HfZrV2N4 (P4/mmm, #123); DFT-PBEsol (remark: without LO-TO splitting); highest phonon wavenumber at q = 0 (without LO–TO splitting): 655 cm⁻¹
HfZrBSi (P4/mmm, #123); DFT-r2SCAN (remark: without LO-TO splitting); highest phonon wavenumber at q = 0 (without LO–TO splitting): 442 cm⁻¹
SrMg2Sb2 (P-3m1, #164); DFT-PBEsol (remark: without LO-TO splitting); highest phonon wavenumber at q = 0 (without LO–TO splitting): 238 cm⁻¹
O3-NaTiO2; DFT-PBEsol (remark: without LO-TO splitting); highest phonon wavenumber at q = 0 (without LO–TO splitting): 595 cm⁻¹
HT-LiCoO2, external pressure of 15 GPa; PET-OMAD-S (machine-learned potential) (remark: without LO-TO splitting); highest phonon wavenumber at q = 0 (without LO–TO splitting): 625 cm⁻¹; vs measured: LiCoO2 (rhombohedral layered, R-3m) at ambient pressure: highest zone-centre phonon = 595 cm⁻¹ (Raman spectroscopy)
Ru2RhPt (P4mm); DFT-PBEsol (remark: without LO-TO splitting); highest phonon wavenumber at q = 0 (without LO–TO splitting): 226 cm⁻¹
alpha-Sn (Fd-3m); PET-OMAD-S (machine-learned potential) (remark: without LO-TO splitting); highest phonon wavenumber at q = 0 (without LO–TO splitting): 184 cm⁻¹; vs measured: Sn (diamond cubic (alpha-Sn), Fd-3m): highest zone-centre phonon = 198 cm⁻¹ (film, 300 K, Raman spectroscopy)
MgZnSSe (P3m1, #156); DFT-PBEsol (remark: without LO-TO splitting); highest phonon wavenumber at q = 0 (without LO–TO splitting): 345 cm⁻¹
HfZrN2 (P-6m2); DFT-PBEsol (remark: without LO-TO splitting); highest phonon wavenumber at q = 0 (without LO–TO splitting): 652 cm⁻¹
TaWMo2 (Fm-3m, #225); DFT-r2SCAN (remark: without LO-TO splitting); highest phonon wavenumber at q = 0 (without LO–TO splitting): 237 cm⁻¹
Al2GaN3 (Immm, #71); DFT-PBEsol (remark: without LO-TO splitting); highest phonon wavenumber at q = 0 (without LO–TO splitting): 645 cm⁻¹
D022 TiAl3; rVV10 (remark: without LO-TO splitting); highest phonon wavenumber at q = 0 (without LO–TO splitting): 351 cm⁻¹
AuGa2 (Fm-3m, #225); DFT-r2SCAN (remark: without LO-TO splitting); highest phonon wavenumber at q = 0 (without LO–TO splitting): 148 cm⁻¹
GaAl3N4 (P-4m2), +2% uniaxial strain along [001]; PET-OMAD-S (machine-learned potential) (remark: without LO-TO splitting); highest phonon wavenumber at q = 0 (without LO–TO splitting): 805 cm⁻¹
MoSiAs (P4/nmm, #129); DFT-PBEsol (remark: without LO-TO splitting); highest phonon wavenumber at q = 0 (without LO–TO splitting): 454 cm⁻¹
GaAlN2 (P4/mmm, #123); DFT-PBEsol (remark: without LO-TO splitting); highest phonon wavenumber at q = 0 (without LO–TO splitting): 642 cm⁻¹
MgO, (001) in-plane biaxial strain of -1.2%; DFT-PBEsol (remark: without LO-TO splitting); highest phonon wavenumber at q = 0 (without LO–TO splitting): 423 cm⁻¹; vs measured: unstrained MgO (rocksalt, Fm-3m): highest zone-centre phonon = 396 cm⁻¹ (single crystal, 300 K, infrared spectroscopic ellipsometry)
PtCuAl2 (P3m1, #156); DFT-PBEsol (remark: without LO-TO splitting); highest phonon wavenumber at q = 0 (without LO–TO splitting): 367 cm⁻¹
GaB2P3 (I-4m2); DFT-PBEsol (remark: without LO-TO splitting); highest phonon wavenumber at q = 0 (without LO–TO splitting): 727 cm⁻¹
rock-salt SnSe (Fm-3m); DFT (LDA) (remark: without LO-TO splitting); highest phonon wavenumber at q = 0 (without LO–TO splitting): 41 cm⁻¹
VNb2CN2 (P-6m2, #187); SevenNet-l3i5 (machine-learned potential) (remark: without LO-TO splitting); highest phonon wavenumber at q = 0 (without LO–TO splitting): 588 cm⁻¹
Al4AsBi3 (P-4m2, #115); PET-MAD-S 1.6 (machine-learned potential) (remark: without LO-TO splitting); highest phonon wavenumber at q = 0 (without LO–TO splitting): 332 cm⁻¹
NbSiC2 (P-4m2, #115); PET-OMAD-S (machine-learned potential) (remark: without LO-TO splitting); highest phonon wavenumber at q = 0 (without LO–TO splitting): 763 cm⁻¹
AlNbC2 (P-6m2, #187); DFT-r2SCAN (remark: without LO-TO splitting); highest phonon wavenumber at q = 0 (without LO–TO splitting): 598 cm⁻¹
InAl3As4 (P-43m, #215); DFT-PBEsol (remark: without LO-TO splitting); highest phonon wavenumber at q = 0 (without LO–TO splitting): 360 cm⁻¹
rock-salt CaO (Fm-3m), at 8 GPa; DFT (LDA) (remark: without LO-TO splitting); highest phonon wavenumber at q = 0 (without LO–TO splitting): 332 cm⁻¹; vs measured: CaO (Fm-3m) at ambient pressure: highest zone-centre phonon = 311 cm⁻¹
TiTaW2 (P4/mmm); DFT-PBEsol (remark: without LO-TO splitting); highest phonon wavenumber at q = 0 (without LO–TO splitting): 269 cm⁻¹
In2PN (R3m, #160); DFT-PBEsol (remark: without LO-TO splitting); highest phonon wavenumber at q = 0 (without LO–TO splitting): 485 cm⁻¹
CrB-type CaSi; DFT-PBEsol (remark: without LO-TO splitting); highest phonon wavenumber at q = 0 (without LO–TO splitting): 382 cm⁻¹; vs measured: CaSi (Cmcm): highest zone-centre phonon = 355.9 cm⁻¹ (film, micro-Raman at room temperature)
LiZnP (F-43m, #216); DFT-PBEsol (remark: without LO-TO splitting); highest phonon wavenumber at q = 0 (without LO–TO splitting): 385 cm⁻¹; vs measured: highest zone-centre phonon = 363 cm⁻¹ (Raman scattering)
Y2ScAlN4 (R-3m, #166); PET-OMAD-S (machine-learned potential) (remark: without LO-TO splitting); highest phonon wavenumber at q = 0 (without LO–TO splitting): 653 cm⁻¹
Ga4P3As (P-4m2, #115); DFT-PBEsol (remark: without LO-TO splitting); highest phonon wavenumber at q = 0 (without LO–TO splitting): 373 cm⁻¹